{"formula": "orthorhombic Mg₂Zn₂S₃Se", "sg": "#38", "case": "+1% biaxial strain in the (100) plane", "xc": "PBE", "direction-averaged hole mass mh (harmonic mean) [m0]": 0.507, "energy relative to the unstrained structure [meV atom⁻¹]": 1.380, "direction-averaged in-plane stress σip (positive for tension) [GPa]": 1.099}
{"formula": "monoclinic ZrPtS₄", "sg": "#13", "case": "at 4 GPa", "xc": "r2SCAN+D3(BJ)-ATM", "CBM effective mass [m0]": 0.90}
{"formula": "trigonal Cu₂MgHfS₄", "sg": "#164", "xc": "PBE+rVV10L", "density of states within about 0.2 eV of the Fermi energy [states/eV per atom]": 0.478}
{"formula": "trigonal ScCu₂InO₄", "sg": "#164", "case": "-1% biaxial strain in the (0001) plane", "xc": "MACE-MPA-0 (machine-learned potential)", "energy relative to the unstrained structure [meV atom⁻¹]": 1.764, "direction-averaged in-plane stress σip (positive for tension) [GPa]": -2.106}
{"formula": "aluminium nitride", "case": "+0.8% biaxial strain in the (10-10) plane", "xc": "PBE+D3(BJ)", "energy relative to the unstrained structure [meV atom⁻¹]": 1.516, "direction-averaged in-plane stress σip (positive for tension) [GPa]": 3.173}
{"formula": "cubic calcium difluoride", "sg": "#225", "case": "+1% biaxial strain in the (001) plane", "xc": "PBE", "energy relative to the unstrained structure [meV atom⁻¹]": 1.417, "direction-averaged in-plane stress σip (positive for tension) [GPa]": 1.681}
{"formula": "GeSb2S2Te2", "case": "sheet", "xc": "r2SCAN", "direction-averaged hole mass mh (harmonic mean) [m0]": 1.633}
{"formula": "1T-HfSe2", "sg": "P-3m1", "case": "+3% biaxial strain in the (0001) plane, other dimensions held", "xc": "PBE+D3(BJ)", "energy relative to the unstrained structure [meV atom⁻¹]": 18.17, "direction-averaged in-plane stress σip (positive for tension) [GPa]": 3.829}
{"formula": "monoclinic Ti₅CN₄", "sg": "#12", "case": "-3% biaxial strain in the (001) plane", "xc": "LDA", "density of states within about 0.2 eV of the Fermi energy [states/eV per atom]": 0.341}
{"formula": "monoclinic niobium oxydiiodide", "sg": "#5", "case": "-1% uniaxial strain along [001]", "xc": "PBE+D3(BJ)", "theoretical energy band gap [eV]": 0.8, "experiment": "NbOI2 (C2): optical gap 1.74 eV (nanostructure, 100 nm, optical absorption)"}
{"formula": "gallium monotelluride", "case": "two-dimensional crystal, -0.75% biaxial strain in its plane", "xc": "PET-OMat-S (machine-learned potential)", "remark": "without LO-TO splitting", "top zone-centre optical mode [1/cm]": 271}
{"formula": "cubic SnSTe", "sg": "#216", "xc": "MACE-MPA-0 (machine-learned potential)", "volume [Å³ per atom]": 29}
{"formula": "rhombohedral Cd₃Ga₂O₆", "sg": "#160", "xc": "PBEsol", "volume [Å³ per atom]": 13}
{"formula": "monoclinic NaMg₄LaSb₄", "sg": "#10", "xc": "PBEsol+D3(BJ)", "remark": "doubtful: it includes the strain energy of another functional's geometry", "formation energy [eV atom⁻¹]": -0.6}
{"formula": "Li2GeMoO6", "sg": "R-3", "case": "+4.5% shear strain between [11-20] and [1-100]", "xc": "MS2", "energy relative to the unstrained structure [meV atom⁻¹]": 7.547, "τ_shear [GPa]": 5.616}
{"formula": "tetragonal Mn₆Ni₂CN", "sg": "#123", "xc": "PBE", "formation energy [eV atom⁻¹]": -0.1}
{"formula": "tetragonal niobium monophosphide", "sg": "#109", "case": "-3% uniaxial strain along [110], other dimensions held", "xc": "WC", "remark": "without LO-TO splitting", "top zone-centre optical mode [1/cm]": 413, "experiment": "unstrained NbP (I41md): highest zone-centre phonon 391 cm⁻¹ (single crystal, Raman at room temperature)"}
{"formula": "CaH₂O₂", "case": "two-dimensional crystal", "xc": "LDA", "valence band maximum below the vacuum level [eV]": 5.2}
{"formula": "cubic perovskite strontium titanium oxide", "case": "at 10 GPa", "xc": "rSCAN", "remark": "doubtful", "direction-averaged hole mass mh (harmonic mean) [m0]": 1.115}
{"formula": "VReSe4", "case": "sheet, on the lattice of VReS4", "xc": "PBE", "direction-averaged hole mass mh (harmonic mean) [m0]": 1.191}
{"formula": "PbSnSTe", "sg": "R3m", "xc": "PET-OMat-S (machine-learned potential)", "volume [Å³ per atom]": 30}
{"formula": "hexagonal zinc(II) sulfide", "sg": "#186", "xc": "PET-OMat-S (machine-learned potential)", "volume [Å³ per atom]": 20, "experiment": "volume 19.78 Å³/atom (16-layer polytype, diffraction)"}
{"formula": "rhombohedral CaLa₂CrO₆", "sg": "#148", "xc": "PBEsol", "theoretical energy band gap [eV]": 0.0}
{"formula": "SnSSe", "case": "sheet, +2.25% uniaxial strain in its plane, at right angles to a shortest lattice vector, other dimensions held", "xc": "HSE06@PBE", "theoretical energy band gap [eV]": 1.4}
{"formula": "Li2CoNiO4", "sg": "I-4m2", "xc": "PBE", "remark": "doubtful", "highest spin magnetic moment among all atomic sites [Bohr magnetons]": 0.604}
{"formula": "orthorhombic Sr₂HfTiO₆", "sg": "#38", "xc": "r2SCAN", "remark": "doubtful: it includes the strain energy of another functional's geometry", "formation energy [eV atom⁻¹]": -3.6}
{"formula": "CoPtGeSi", "sg": "Pm", "xc": "PBE", "formation energy [eV atom⁻¹]": -0.5}
{"formula": "NaAgO4", "sg": "P2/m", "case": "on the lattice of NaLiO4", "xc": "PBE+D3(BJ)", "remark": "doubtful: the average over energy may be far from the value at the Fermi level itself, and can even change the other way", "density of states within about 0.2 eV of the Fermi energy [states/eV per atom]": 0.513}
{"formula": "Cs2SiCl2F4", "sg": "I4/mmm", "case": "+1% biaxial strain in the (110) plane, other dimensions held", "xc": "r2SCAN", "direction-averaged hole mass mh (harmonic mean) [m0]": 2.416, "energy relative to the unstrained structure [meV atom⁻¹]": -0.083, "direction-averaged in-plane stress σip (positive for tension) [GPa]": 0.287}
{"formula": "rhombohedral zinc germanium dinitride", "sg": "#160", "xc": "PBE+D3(BJ)", "remark": "without LO-TO splitting", "top zone-centre optical mode [1/cm]": 760, "experiment": "ZnGeN2 (Pna21): highest zone-centre phonon 785.9 cm⁻¹ (single crystal, polarized micro-Raman)"}
{"formula": "trigonal AuCrTe₂", "sg": "#164", "xc": "LAK", "density of states within about 0.2 eV of the Fermi energy [states/eV per atom]": 0.324, "mean Fermi speed [10⁵ m/s]": 5.348, "spin polarization ratio near the Fermi energy [%]": 34.84, "highest spin magnetic moment among all atomic sites [Bohr magnetons]": 3.558}
{"formula": "hcp Ag", "sg": "P63/mmc", "case": "started as hcp", "xc": "SCC-DFTB (tight binding)", "compression modulus [GPa]": 107, "experiment": "Ag (fcc, Fm-3m): bulk modulus 100 GPa"}